Computed values

Within HSE06 hybrid DFT, rhombohedral BiSbTe₃ (#160) is found to have a calculated band gap of 0.55 eV.
NbNi4Rh (Cm) was studied in r2SCAN meta-GGA, where its shear modulus equals 87 GPa and its Young's modulus equals 231 GPa.
Interstitial Se in coesite (SiO2) (C2/c) was studied in the study of a defect (r2SCAN, against HSE06's band edges), where its defect's formation energy in mid-gap, under the growth that favours it equals 5.66 eV and its interstitial's formation energy in mid-gap, from its element equals 5.66 eV.
Within r2SCAN+rVV10, tetragonal ReWTi (#107) (remark: 50% if the elements aren't told apart) is found to have a share of the equilibrium shape on its main form of face of 34 %.
the cubic Au₇Cr (111) surface (#225) was studied in RPBE, where its adsorption energy of H by RPBE equals 0.11 eV, its adsorption energy of O by RPBE equals 0.52 eV and its adsorption energy of H less that of O by RPBE equals -0.41 eV.
Within rev-vdW-DF2, tetragonal SrTe₂ (#140) is found to have a density of 5.53 g/cm³ and an energy above competing phases of 22 meV/atom.
Within an optimally tuned hybrid (PBE-based, with a spin-orbit correction), Ga3AlN4 (Pm) is found to have a calculated excess of the least direct gap over the band gap, by the optimally tuned hybrid of 0.00 eV.
Within r2SCAN meta-GGA, tetragonal NiHf₂ (#140) is found to have a density of 12.98 g/cm³, an energy above competing phases of 13 meV/atom, a cohesive energy of 6.11 eV/atom and a states at Fermi level of 0.65 per eV per atom.
Mn6Si2B (P-62m) was studied in r2SCAN meta-GGA, where its largest atomic moment equals 3.04 μB, its magnetisation equals 1.91 T, its size of the spin polarisation at Fermi level equals 0.00 % and its lead of parallel spins over the best other order equals 31 meV per magnetic atom.
Rb2MnF4 (I4/mmm) (start: HSE06) was studied in spin-polarised G₀W₀@HSE06, where its margin from the conduction edge up to the lowest empty d level by G0W0 from HSE06 equals 2.28 eV.
Within r2SCAN meta-GGA, cubic W₃₁Hf (#225) is found to have a volume of 16.0 Å³/atom.
hexagonal GaMgNd (#189) was studied in r2SCAN meta-GGA, where its volume equals 24.2 Å³/atom. In experiments on it, the volume is 24.05 Å³/atom (diffraction).
Within r2SCAN meta-GGA, Li6Ba2Mg (C2/m) is found to have a volume of 31.2 Å³/atom.
Within PET-MAD, tetragonal Ga₃Ta₅ (#140) (temperature: 1600) is found to have a difference between the largest and the smallest expansion along the cell's axes, from 300 K to 1600 K, in dynamics under a universal potential of 1.6 10⁻⁶/K.
AgGaTeS (Cc) was studied in a fit to the RPA's screening (on r2SCAN's bands), where its inverse range of the screening equals 1.21 Å⁻¹.
Within r2SCAN meta-GGA, the rhombohedral Sc₂LiO (101̄4) surface (#166) is found to have a surface energy of 0.95 J/m2.
Cu was studied in GGA-PBEsol, where its volume equals 11.3 Å³/atom. When it is measured, the volume is 11.58 Å³/atom (diffraction).
Within r2SCAN+U+rVV10, the β-CrPO₄ (112) surface is found to have an ionization energy of 7.33 eV.
hexagonal Ca₃AsP₂ (#189) was studied in r2SCAN+rVV10, where its density equals 2.90 g/cm³, its energy above competing phases equals 10 meV/atom and its cohesive energy equals 4.09 eV/atom.
Within HSE06 hybrid DFT, FeAlO3 (R-3) is found to have a calculated band gap of 3.49 eV.
Within HSE06 hybrid DFT, monoclinic ZnCu₂SiSe₂S₂ (#5) is found to have a calculated least direct gap of 2.11 eV and a calculated band gap with spin-orbit coupling of 2.08 eV.
the monoclinic Bi₃Y₁₂AsO₂₈ (301̄) surface (#12) was studied in r2SCAN meta-GGA, where its surface energy equals 0.90 J/m2.
the orthorhombic Zr₃HfN (010) surface (#31) was studied in r2SCAN meta-GGA (remark: on (010), next to Hf and Zr), where its energy of H2's fragments side by side in r2SCAN equals -2.29 eV.
tetragonal Al₂Ir₂La (#129) was studied in r2SCAN meta-GGA, where its calculated band gap equals 0.00 eV.